DFT results

Within DFT (PBE), epsilon-FeSi (#198) (at 4 GPa) is found to have a unit-cell edge length a of 4.422 Å, a crystal density of 6.447 g/cc, a mean nearest-neighbour distance of 2.267 Å, a shortest Fe nearest-neighbour distance of 2.267 Å, a longest Fe–X distance (X = first-shell neighbor) of 2.712 Å and a volume change of -1.732 %. Measurements on FeSi (cubic, P213) at ambient pressure find a = 4.489 Å and a density of 6.1 g/cm³ (298 K).
Within DFT-LDA, PbSnP2 (#187) is found to have a crystal density of 6.163 g/cc, a mean nearest-neighbour distance of 2.698 Å, a unit-cell edge length a of 4.673 Å, a unit-cell edge length c of 5.526 Å and an average of the 5 shortest interatomic distances from the P site of 2.724 Å.
AlB7N8 (P-6m2) was studied in PBE+D3(BJ), where its mean atomic volume equals 9.9 Å3/atom.
bütschliite K2CaC2O6 (-1% biaxial strain in the (0001) plane) was studied in HSE06@PBE, where its calculated minimum direct band gap equals 6.159 eV.
Within DFT (PBEsol), ScF3 (#164) (at 12 GPa) (remark: without LO-TO splitting) is found to have a highest Γ-point phonon frequency of 524 cm-1. When ScF3 (Pm-3m) at ambient pressure is measured, the highest zone-centre phonon is 520 cm⁻¹ (powder, infrared absorption band).
CoFe (#164) (-0.5% biaxial strain in the (10-10) plane) was studied in MACE-MPA-0 (machine-learned potential), where its strain energy per atom equals 0.311 meV atom⁻¹ and its mean in-plane stress σ_∥ (positive = tensile) equals -0.945 GPa.
TlVSi2O6 (#15) was studied in PBE+U, where its magnetization M equals 0.20 μB per atom.
Within DFT (PBE), ordered Sn0.125Si0.875C (#6) (+6.75% shear strain between [010] and [001]) is found to have an effective mass of electrons of 0.36 m_e.
Nb3Pb (#223) (on the lattice of Nb3Al) was studied in DFT (PBE), where its mean nearest-neighbour distance equals 2.674 Å and its average of the 12 shortest interatomic distances from the Pb site equals 2.904 Å.
Within MACE-MPA-0 (machine-learned potential), LaTaO4 (#115) is found to have a mean atomic volume of 12.6 Å3/atom. In experiments on LaTaO4 (Cmc21), the volume is 13.63 Å³/atom (diffraction).
Within DFT (PBEsol), a sheet of ordered HfSeTe0.25S0.75 is found to have a calculated E_g of 0.34 eV.
TlPbI3 (#63) was studied in DFT (PBE), where its calculated E_g equals 2.16 eV. In experiments on it, the band gap is 2.3 eV.
Within GW (G0W0 from PBE), Ca2FeH6 (#225) is found to have a calculated minimum direct band gap of 2.686 eV.
Ge (#206) was studied in PET-OMat-S (machine-learned potential), where its mean atomic volume equals 21.8 Å3/atom. Experiment gives Ge (Fd-3m) a volume of 22.64 Å³/atom (298 K, diffraction).
wurtzite AlP (P63mc) (-1.2% biaxial strain in the (11-20) plane) was studied in GFN1-xTB (tight binding), where its strain energy per atom equals 2.673 meV atom⁻¹ and its mean in-plane stress σ_∥ (positive = tensile) equals -1.672 GPa.
Within vdW-DF-C09, CuAu-type In0.5Ga0.5As (-1.5% biaxial strain in the (001) plane) is found to have a strain energy per atom of 3.183 meV atom⁻¹ and a mean in-plane stress σ_∥ (positive = tensile) of -1.354 GPa.
Within MACE-MPA-0 (machine-learned potential), Nb6CN2 (#162) (P-31m order with 67% unlike pairs) is found to have a mean atomic volume of 13.9 Å3/atom.
Within DFT (PBE), WMoO6 (P4mm) is found to have a unit-cell edge length a of 5.331 Å, a crystal density of 5.401 g/cc and a mean nearest-neighbour distance of 1.821 Å.
Within DFT (PBEsol), CsCd4P3 (R-3m) is found to have a calculated E_g of 0.00 eV.
Within PET-OMat-S+D3(BJ) (machine-learned potential), 6H-SiC (#186) (+1% biaxial strain in the (0001) plane) is found to have a strain energy per atom of 3.761 meV atom⁻¹ and a mean in-plane stress σ_∥ (positive = tensile) of 5.746 GPa.
Within PW91, SnWO5 (#38) (remark: doubtful: it includes the strain energy of another functional's geometry) is found to have a formation energy from the elements of -1.84 eV/atom.
Within PET-OMat-S (machine-learned potential), Ir2PtNiGe4 (#6) is found to have a mean atomic volume of 15.7 Å3/atom.
AlB4N5 (#160) was studied in GFN1-xTB (tight binding), where its Debye temperature from elastic constants equals 1368 K.
Sr2NiCoO6 (#123) (-3.6% biaxial strain in the (100) plane, other dimensions held) was studied in DFT (PBE), where its magnetization M equals 0.37 μB per atom.
La2CoFeO6 (#123) was studied in PET-OMat-S (machine-learned potential), where its mean atomic volume equals 11.7 Å3/atom.
Within vdW-DF-cx, TaSbO5 (#51) is found to have a frequency of the lowest Γ-point optical mode (negative values denote imaginary frequencies) of -120.7 cm-1.
Within r2SCAN+rVV10, MoRu2Al (Fm-3m) is found to have a C44 of 124.3 GPa, a Poisson's ratio (Voigt–Reuss–Hill average) of 0.335, a longitudinal sound speed in the polycrystalline material of 6.451 km s⁻¹, a polycrystalline transverse sound velocity of 3.216 km s⁻¹ and a Debye temperature from elastic constants of 445.7 K.
Within r2SCAN+D3(BJ), Cd4ZnHgTe6 (#6) is found to have an effective mass of electrons of 0.07 m_e.
Within DFT (PBEsol), smithsonite (ZnCO3) is found to have an effective mass of electrons of 0.64 m_e.
Within DFT (PBEsol), tetragonal GeO2 (-2% biaxial strain in the (001) plane) is found to have a strain along the (001) plane normal of 1.377 %.
Within DFT-LDA, ordered In0.25Ga0.75S (#156) (-1.5% uniaxial strain along [1-100]) is found to have a strain energy per atom of 1.459 meV atom⁻¹ and an axial stress under uniaxial loading (tensile positive) of -1.460 GPa.
Hf3GeO8 (#10) was studied in DFT (PBE), where its crystal density equals 8.426 g/cc, its mean nearest-neighbour distance equals 2.018 Å, its unit-cell edge length a equals 4.774 Å, its b-axis length equals 3.177 Å, its unit-cell edge length c equals 9.566 Å and its conventional unit cell angle β equals 90.91 deg.